Computed values

HSEsol predicts that HfZrS2Se2 (space group P-3m1) (+1% biaxial strain in the (0001) plane) has a calculated E_gap of 0.8 eV.
HSE03 gives rock-salt PbTe (space group Fm-3m) (+1.5% uniaxial strain along [001], other dimensions held) a calculated E_gap of 1.1 eV. Experimentally, unstrained PbTe (Fm-3m) has a band gap of 0.29 eV (bulk).
GW (G0W0 from PBEsol) predicts that trigonal BAl2N3 (space group P3m1) has a calculated E_gap of 4.5 eV.
PW91 gives rhombohedral GaAlAsSb (space group R3m) (at p = 3 GPa) a calculated E_gap of 0.5 eV.
HSE06@PBE predicts that YInB2N4 (space group Cm) has a calculated E_gap of 1.9 eV.
PBE0@PBE gives tetragonal CaZnO2 (space group P-4m2) (under biaxial strain of -0.75% in the (001) plane) a calculated E_gap of 3.8 eV.
PW91 predicts that Fe2Co3Mn3 (space group R-3m) has a calculated E_gap of 0.0 eV.
DFT-r2SCAN gives ilmenite-type MnTiO3 (under biaxial strain of -4.5% in the (0001) plane, other dimensions fixed) a calculated E_gap of 1.5 eV.
DFT-r2SCAN predicts that orthorhombic IrPt7 (space group Cmmm) (under biaxial strain of -0.5% in the (001) plane) has a calculated E_gap of 0.0 eV.
WC predicts that cubic IrSi2 (space group Fm-3m) (uniaxial strain ∥ [001]: +1.2%) has a calculated E_gap of 0.0 eV.
DFT (LDA) predicts that ZrTiO4 (space group I-4m2) has a calculated E_gap of 2.2 eV. When ZrTiO4 (alloy, Pbcn) is measured, the band gap is 3.65 eV (diffuse reflectance at room temperature).
HSE06@PBE gives orthorhombic AgHg2GaS4 (space group Pmn2_1) a calculated E_gap of 1.3 eV.
WC predicts that tetragonal NaCuS (space group P4/nmm) (under biaxial strain of +3% in the (001) plane) has a calculated E_gap of 0.3 eV.
DFT-PBEsol gives tetragonal Ba2ZrPbO6 (space group I4/m) (under biaxial strain of +1.6% in the (001) plane) a calculated E_gap of 2.1 eV.
SCAN predicts that cubic Mg3ZnO4 (space group Pm-3m) has a calculated E_gap of 3.0 eV.
DFT-HSE06 predicts that ABW-type CsAlSiO4 (strained +2.4% in shear between [010] and [001]) has a calculated E_gap of 6.4 eV.